Compound	Space group	Case	Functional	Cell volume per atom [Å³/atom]	observed
cobalt monoboride	Pnma	(100)-plane biaxial strain: +1.5%	r²SCAN	8	unstrained CoB (Pnma): volume 7.86 Å³/atom (diffraction)
HfGeO4	I41/a	-1.2% biaxial strain in the (110) plane	GGA-PBEsol	10	unstrained HfGeO4 (I41/a): volume 10.34 Å³/atom (diffraction)